{"compound": "FrCrSe2", "space_group": "R3m", "system": "(11-20) surface, 7.7 Å film", "method": "GGA-PBEsol", "net spin moment [μ_B/atom]": 0.8}
{"compound": "Li₂TlMnBr₆", "space_group": "P-1, No. 2", "method": "HSE", "net spin moment [μ_B/atom]": 0.4}
{"compound": "RhCoNiAl₃", "space_group": "P3m1, No. 156", "method": "OFR2", "net spin moment [μ_B/atom]": 0.2}
{"compound": "Mn2Fe3Co2", "system": "(110) film, about 11 Å thick (on the ordered crystal's own axes), with Ni for the outermost Co", "method": "HSE", "net spin moment [μ_B/atom]": 2.5}
{"compound": "orthorhombic MnCoGe", "method": "GGA-PBEsol", "net spin moment [μ_B/atom]": 1.2, "measured": "saturation moment per atom 1.387 μB (polycrystal, 5 K, SQUID magnetometry)"}
{"compound": "ScFeC2", "space_group": "P4/nmm", "system": "(100) surface, 6.6 Å film", "method": "r2SCAN+rVV10", "net spin moment [μ_B/atom]": 0.6}
{"compound": "Ti₂W₂CrMoCo₁₀", "space_group": "Imm2, No. 44", "method": "r²SCAN", "net spin moment [μ_B/atom]": 0.4}
{"compound": "GdCo2B2", "system": "(101) film, about 10 Å thick, with Pt for the outermost Co", "method": "r²SCAN", "net spin moment [μ_B/atom]": 1.5}
{"compound": "Rb2NaRuF6", "space_group": "Fm-3m", "system": "(110) surface, 9.0 Å film", "method": "GGA-PBEsol", "net spin moment [μ_B/atom]": 0.1}
{"compound": "V₂TiMoO₈", "space_group": "Immm, No. 71", "system": "(010)-oriented surface, film thickness 9.8 Å", "method": "r²SCAN", "net spin moment [μ_B/atom]": 0.3}
{"compound": "ScCoGe", "space_group": "P-62m, No. 189", "system": "(10-10)-oriented surface, film thickness 5.5 Å", "method": "HSE12s", "net spin moment [μ_B/atom]": 0.5}
{"compound": "Zr₄CoAg", "space_group": "P4/mmm, No. 123", "method": "GGA-PBEsol", "net spin moment [μ_B/atom]": 0.1}
{"compound": "CrPt₃", "space_group": "P6₃/mmc, No. 194", "method": "r2SCAN+rVV10", "net spin moment [μ_B/atom]": 0.7, "measured": "Cr0.25Pt0.75 (Pm-3m): saturation moment per atom 0.63 μB (spontaneous magnetization)"}
{"compound": "Fe₂Si (diiron silicide)", "space_group": "P-3m1, No. 164", "system": "(11-20)-oriented surface, film thickness 3.9 Å", "method": "r²SCAN", "net spin moment [μ_B/atom]": 1.6}
{"compound": "TiVC₂", "space_group": "P6₃/mmc, No. 194", "system": "(11-20)-oriented surface, film thickness 7.4 Å", "method": "GGA-PBEsol", "net spin moment [μ_B/atom]": 0.1}
{"compound": "Ni₅PtAl₂", "space_group": "I4/mmm, No. 139", "method": "GGA-PBEsol", "net spin moment [μ_B/atom]": 0.2}
{"compound": "Hf₃Mn₂Fe", "space_group": "P4/mmm, No. 123", "system": "(101)-oriented surface, film thickness 11.8 Å", "method": "WC", "net spin moment [μ_B/atom]": 0.4}
{"compound": "CoNi₄Ag₃", "space_group": "Cmmm, No. 65", "method": "LDA", "net spin moment [μ_B/atom]": 0.4}
{"compound": "hexagonal uranium sesquinitride", "method": "PBEsol+SOC", "net spin moment [μ_B/atom]": 0.5}
{"compound": "CoPdAu₂Ni₃", "space_group": "Imm2, No. 44", "method": "HSE", "net spin moment [μ_B/atom]": 0.7}
{"compound": "GdAl", "system": "film with its surfaces parallel to the (110) planes, approx. thickness 8 Å, In instead of the outermost Al", "method": "r²SCAN", "net spin moment [μ_B/atom]": 3.9}
{"compound": "TaTi₂O₆", "space_group": "P4₂/mnm, No. 136", "system": "(001)-oriented surface, film thickness 4.5 Å", "method": "GGA-PBEsol", "net spin moment [μ_B/atom]": 0.1}
{"compound": "IrCoGe2", "space_group": "P4/mmm", "system": "(110) surface, 8.2 Å film", "method": "GGA-PBEsol", "net spin moment [μ_B/atom]": 0.0}
{"compound": "GdAg2", "space_group": "I4/mmm", "system": "(110) surface, 13.0 Å film", "method": "r²SCAN", "net spin moment [μ_B/atom]": 2.5}